DFT results

## monoclinic Ga3AlN4 in C2/m, no. 12, on the lattice of Sc3AlN4
LDA results
remark: doubtful: the gap is so narrow that the bands may be inverted
average electron effective mass: 0.23 m0

## TiVGe2 in Pmmm
PBEsol results
E_form: -0.35 eV per atom

## InGaAl2O6 in R3, +1.5% biaxial strain in the (0001) plane
SevenNet-0 (machine-learned potential) results
V/N: 10.3 Å3/atom

## low-temperature 2H-BaMnO3
PBEsol results
magnetic moment per atom: 0.60 μ_B/atom

## AgCuIn in Imma
PBE results
density of states within about 0.2 eV of the Fermi energy: 0.288 states/eV per atom

## monoclinic Zn3Bi2S2Cl8 in C2/m, no. 12
r²SCAN+rVV10 results
calculated electronic band gap: 2.97 eV

## KLaRu2O6 in I-42m, -0.75% biaxial strain in the (001) plane
r²SCAN results
magnetic moment per atom: 0.40 μ_B/atom

## rhombohedral Pb3AsPO8 in R3m, no. 160, at 4 GPa
LDA results
V/N: 12.9 Å3/atom

## cubic SrAg2 in Fd-3m, no. 227, on the lattice of NaAg2
PBE results
mean NN distance: 2.998 Å
average nearest-neighbor distance at the 16-coordinate Sr site: 3.361 Å

## TiAl in P-6m2, +2% biaxial strain in the (0001) plane
PBE results
unit-cell parameter a: 2.940 Å
c: 4.585 Å
theoretical density: 3.620 g/cm³
mean NN distance: 2.853 Å
minimum first-shell distance around Ti: 2.853 Å
largest Ti–ligand distance in the first coordination shell: 2.940 Å
experiment: unstrained TiAl (P4/mmm): density = 3.9 g/cm³

## hexagonal NiCuSn2 in P-6m2, no. 187
PBE results
theoretical density: 8.160 g/cm³
mean NN distance: 2.599 Å
unit-cell parameter a: 4.047 Å
c: 10.32 Å
average nearest-neighbor distance at the 8-coordinate Ni site: 2.618 Å

## rhombohedral Fe3CdSn in R3m, no. 160, -0.75% biaxial strain in the (0001) plane
PBE results
V/N: 15.9 Å3/atom

## orthorhombic TiCr2Si6 in C222, no. 21
SevenNet-l3i5 (machine-learned potential) results
E_form: -0.42 eV per atom

## tetragonal La6AlPb in P4/mmm, no. 123
PBEsol results
V/N: 30.0 Å3/atom

## hexagonal Cd2Co12Si7 in P-6, no. 174
PBE results
magnetic moment per atom: 0.20 μ_B/atom

## cubic Au3Cu in Pm-3m, no. 221, +1.5% biaxial strain in the (001) plane, other dimensions held
EAM (force field) results
strain energy: 7.035 meV/atom
mean in-plane stress σ∥ (positive = tensile): 4.625 GPa

## CaLa2HfO6 in P21/c
PBE results
average electron effective mass: 1.93 m0

## rhombohedral BaSr2P2O8 in R-3m, no. 166, +3% biaxial strain in the (0001) plane
LDA results
calculated lowest direct bandgap: 5.007 eV

## LaTiNO2 in Pmma, on the lattice of LaZrNO2
PBEsol results
remark: doubtful
hole effective mass (harmonic mean over directions): 0.433 m0

## PdCo3GeSi3 in R3, -1% biaxial strain in the (0001) plane
PBE results
lattice strain perpendicular to the (0001) planes: 0.888 %

## Zn2NBr, 2D form
PBE results
wavenumber of the lowest-lying optical phonon at the Brillouin zone centre (negative if imaginary): 67.89 cm^-1

## orthorhombic Cd3PSb in Pmm2, no. 25, +1% biaxial strain in the (001) plane
PBEsol results
density of states within about 0.2 eV of the Fermi energy: 0.187 states/eV per atom
strain energy: 0.951 meV/atom
mean in-plane stress σ∥ (positive = tensile): 0.689 GPa

## ilmenite NiTiO3 in R-3, -2.4% uniaxial strain along [1-100]
PBE results
unit-cell parameter a: 4.988 Å
c: 13.91 Å
theoretical density: 5.053 g/cm³
mean NN distance: 1.909 Å
minimum first-shell distance around Ni: 2.036 Å
largest Ni–ligand distance in the first coordination shell: 2.100 Å
experiment: unstrained NiTiO3 (R-3): density = 5.097 g/cm³; unstrained NiTiO3 (R-3): a = 5.028, c = 13.767 Å (single crystal, 100 K, single-crystal X-ray diffraction)

## rhombohedral CsBiF6 in R-3, no. 148
PBE results
remark: doubtful: the differences between the cells may be largely numerical noise or rounding
average electron effective mass: 1.34 m0